Calculated properties

- Pb4Ga4GeS12 (space group P-421c), (001) plane strained biaxially by +3.6%, remaining dimensions unchanged: TASK calculated VBM–CBM gap 3.66 eV [measured: unstrained Pb4Ga4GeS12 (P-421c): band gap = 2.35 eV (optical spectrum)]
- Zr8In4Zn3Ga (space group I4/mmm): vdW-DF2 (remark: doubtful: it includes the strain energy of another functional's geometry) ΔEf -0.19 eV per atom
- Ru2Ga2Ge (space group P-3m1): SG4 average volume per atom 15.3 Å3/atom
- YRu2Hg3 (space group P6/mmm), in the YRu2Zn3 lattice: WC net spin moment 0.00 Bohr magnetons per atom
- YPt2Ge2 (space group P4/nmm): r2SCAN+rVV10 ΔEf -0.94 eV per atom
- Hf3TiPt6 (space group Amm2), +0.5% biaxial strain parallel to (001): DFT (r2SCAN) unit-cell parameter a 4.866 Å, lattice parameter b 4.868 Å, lattice parameter c 14.53 Å, ρ 16.92 g/cm3, mean nearest-neighbour (NN) spacing 2.722 Å, distance from titanium to the closest atom in its first coordination shell 2.681 Å
- Li2BaCd2Ge2 (space group R-3m), +2% [1-100] uniaxial strain: AM05 DOS within ~0.2 eV of EF 0.251 states/eV per atom
- beryllium selenide (BeSe) (space group P-3m1): M06-SX electron effective mass 0.44 mₑ
- Ag2Cu5 (space group I4/mmm), relaxed from Immm: hybrid DFT (HSE06) ΔEf 0.04 eV per atom
- In2CS (space group I-42d): DFT (r2SCAN) ΔEf -0.02 eV per atom
- Sn6H12N3OP (space group R3m): DFT-LDA (remark: doubtful: it includes the strain energy of another functional's geometry) ΔEf 0.09 eV per atom
- Y2Mo2O7 (space group Fd-3m), +0.8% uniaxial strain along [001]: hybrid DFT (HSE06) maximum local spin moment 1.802 Bohr magnetons
- CaAuSb (space group P63mc): DFT (r2SCAN) average volume per atom 25.3 Å3/atom [measured: CaAuSb (P63/mmc): volume = 23.85 Å³/atom (diffraction)]
- Cr2Al (space group I4/mcm): vdW-DF3-opt2 average volume per atom 13.0 Å3/atom
- Sr2Cu2MgO2Se2 (space group I4/mmm): MACE-MPA-0 (machine-learned potential) C11 153.9 GPa, C12 57.24 GPa, C13 41.45 GPa, C33 95.60 GPa, C44 -5.46 GPa
- La4Y4SnGe3O2 (space group Amm2): DFT (r2SCAN) DOS within ~0.4 eV of EF 0.746 states/eV per atom
- ZnSnAsP (space group I212121), +3.6% strain along the [100] axis, no transverse cell relaxation: OFR2 (remark: doubtful: the gap is so narrow that the bands may be inverted) electron effective mass 0.03 mₑ
- TiAlS3 (space group Pnma): DFT (PBEsol) DOS within ~0.4 eV of EF 0.521 states/eV per atom, near-EF spin polarization 78.06 %, maximum local spin moment 0.827 Bohr magnetons
- Zn2SnGeO6 (space group R3): SevenNet-l3i5 (machine-learned potential) C44 71.92 GPa, νH 0.307, vL (polycrystal) 6.665 km s⁻¹, transverse elastic wave velocity in the polycrystal 3.517 km s⁻¹, elastic Debye temperature θD 528.7 K
- In3GaAs2Sb2 (space group Pmm2), +0.5% uniaxial strain along [010]: PET-OMat-S (machine-learned potential) average volume per atom 31.5 Å3/atom
- Hf3Mn2Pd (space group P4/mmm), +2% biaxial strain in the (110) plane: DFT (r2SCAN) out-of-plane strain normal to (110) -1.743 %
- CrAl (space group P4/nmm): DFT-LDA C13 126.4 GPa, C33 222.4 GPa, C44 137.1 GPa, νH 0.245, vL (polycrystal) 7.791 km s⁻¹, transverse elastic wave velocity in the polycrystal 4.529 km s⁻¹
- ScV2B6 (space group P6/mmm): DFT (r2SCAN) DOS within ~0.4 eV of EF 0.290 states/eV per atom, GH 248.4 GPa, Hill Young's modulus EH 562.5 GPa, C11 652.5 GPa, C12 79.49 GPa, C13 105.1 GPa
- Cr4IrCoSi2 (space group P-4m2): DFT (r2SCAN) (remark: doubtful) ΔEf -0.16 eV per atom
- CsInMo2O8 (space group P-3m1): DFT (PBEsol) (remark: doubtful) direction-averaged hole mass mh (harmonic mean) 3.353 mₑ
- Ag4Cd2SnGeS8 (space group Pm), pressure: 4.5 GPa: SCAN direction-averaged hole mass mh (harmonic mean) 0.460 mₑ
- Na2O (space group P-3m1): DFT (r2SCAN) ρ 1.857 g/cm3, mean nearest-neighbour (NN) spacing 2.284 Å, unit-cell parameter a 3.648 Å, minimum distance from Na to any other atom 2.284 Å [measured: Na2O (Fm-3m): density = 2.395 g/cm³]
- Sc4SeTe2 (space group R-3m): SevenNet-0 (machine-learned potential) (remark: without LO-TO splitting) highest-frequency Γ mode without LO–TO splitting 223 cm^-1
- lithium metasilicate (Li2SiO3) (space group Cmc21): SevenNet-0+D3(BJ) (machine-learned potential) ΔEf -2.64 eV per atom [measured: formation enthalpy = -1649.5 kJ/mol (orthorhombic, 298.15 K)]
- Ti3MnFe2 (space group P4/mmm): DFT (PBEsol) (remark: doubtful) net spin moment 0.06 Bohr magnetons per atom
- Hf3Si3N8 (space group C2): DFT (r2SCAN) ΔEf -1.45 eV per atom
- Sr3ZrTi2O9 (space group P-3m1): TASK (remark: doubtful) direction-averaged hole mass mh (harmonic mean) 1.653 mₑ